With PBEsol, we obtain for scandium aluminate in Cm, no. 8 (uniaxial strain ε = -2.4% along [100]) an average volume per atom of 10.5 Å3/atom. As measured, unstrained ScAlO3 (Pnma) has a volume of 9.30 Å³/atom (293 K, diffraction).

Calculations on ordered Mg$_{0.5}$Hg$_{0.5}$Te$_{5}$ in C2/m, no. 12 with PBEsol yield an average volume per atom of 31.5 Å3/atom.

Calculations on tin carbide in P6$_{3}$mc, no. 186 with r2SCAN yield an average volume per atom of 16.1 Å3/atom.

Calculations on V$_{8}$CN in P4/mmm, no. 123 (pressurized to 9 GPa) with PBE yield an average volume per atom of 11.9 Å3/atom.

Calculations on NbHf3O8 in P2/m with PBEsol yield an average volume per atom of 12.3 Å3/atom.

Calculations on monoclinic GaInO$_{3}$ in C2/m, no. 12 with PBE yield an average volume per atom of 12.9 Å3/atom. Measurements on GaInO3 (P63/mmc) find a volume of 11.42 Å³/atom (diffraction).

With r2SCAN, we obtain for rock-salt tin monophosphide in Fm-3m, no. 225 (uniaxial strain ε = -4.5% along [001]) an average volume per atom of 20.7 Å3/atom.

Calculations on ordered Sn$_{0.5}$Si$_{0.5}$O$_{2}$ in Cmmm, no. 65 with SevenNet-l3i5 (machine-learned potential) yield an average volume per atom of 10.1 Å3/atom.

Calculations on CoPtAgAl in F-43m, no. 216 with revPBE yield an average volume per atom of 15.0 Å3/atom.

Calculations on Ga$_{2}$CCl$_{2}$ in P-3m1, no. 164 with r²SCAN+rVV10 yield an average volume per atom of 15.8 Å3/atom.

Calculations on Sn$_{2}$PtSe$_{6}$ in P-3m1, no. 164 (uniaxial strain ε = +2.4% along [11-20]) with PBE+D3(BJ) yield an average volume per atom of 23.5 Å3/atom.

With PBE, we obtain for NbCd$_{3}$ in Pm-3m, no. 221 an average volume per atom of 19.8 Å3/atom. In the lab, it shows a volume of 18.72 Å³/atom (diffraction).

With PET-MAD-S 1.6 (machine-learned potential), we obtain for ordered Ga$_{0.125}$Al$_{0.875}$P in Pm, no. 6 an average volume per atom of 20.6 Å3/atom.

Calculations on Hf3ZrS8 in C2/m with CHGNet 0.3.0+D3(BJ) (machine-learned potential) yield an average volume per atom of 22.1 Å3/atom.

With PBEsol, we obtain for olivine lithium iron phosphate (remark: not the ground state) an average volume per atom of 10.2 Å3/atom. As measured, it has a volume of 10.40 Å³/atom (293 K, diffraction).

Calculations on Sn$_{2}$GeSeTe$_{2}$ in P3m1, no. 156 ((0001) in-plane biaxial strain of +1%) with PET-MAD-S 1.6 (machine-learned potential) yield an average volume per atom of 30.1 Å3/atom.